- BeO [P42/mnm]: WC calculated electronic band gap 7.26 eV [expt.: BeO (P63mc): band gap 10.6 eV]
- AuCu4 [I4/m]: hybrid DFT (HSE06) calculated electronic band gap 0.00 eV
- CaZnGe [P4/nmm], in the CaZnSn lattice: HSEsol calculated electronic band gap 0.00 eV
- Ba3Fe2PbO9 [P-3m1]: HSE12s (remark: not the ground state) calculated electronic band gap 0.00 eV
- Hf2TiCN2 [Imm2]: hybrid DFT (HSE06) calculated electronic band gap 0.00 eV
- CaAlLaAg [P4mm], in the CaMgLaAg lattice: hybrid DFT (HSE06) calculated electronic band gap 0.00 eV
- Sr3BiO [Pm-3m]: HSEsol calculated electronic band gap 0.00 eV
- TlIn4I2Br3 [Imm2]: DD-r2SCANH calculated electronic band gap 1.66 eV
- GaInAsBi [P3m1], in the GaInAsSb lattice: hybrid DFT (HSE06) calculated electronic band gap 0.00 eV
- ZrHfGe2O8 [Immm], under 5 GPa pressure: SCAN0 calculated electronic band gap 4.53 eV
- W3VSi2C6 [P3m1], under 10 GPa pressure: mBEEF calculated electronic band gap 0.00 eV
- Ba2YAsO6 [Fm-3m]: DD-RSH-CAM calculated electronic band gap 6.74 eV
- In2Al5P3As4 [R3m]: LC-ωPBE calculated electronic band gap 5.67 eV
- CdZn5O6 [P31m], in the MgZn5O6 lattice: hybrid DFT (HSE06) calculated electronic band gap 2.20 eV
- coloradoite (HgTe), -4.5% biaxial strain in (001), no Poisson relaxation: DFT-PBEsol calculated electronic band gap 0.00 eV [expt.: unstrained HgTe (F-43m): band gap 0 eV (a semimetal, at an unstated temperature)]
- SO2 [P212121], +4.5% shear strain between [001] and [010]: TPSSh calculated electronic band gap 3.97 eV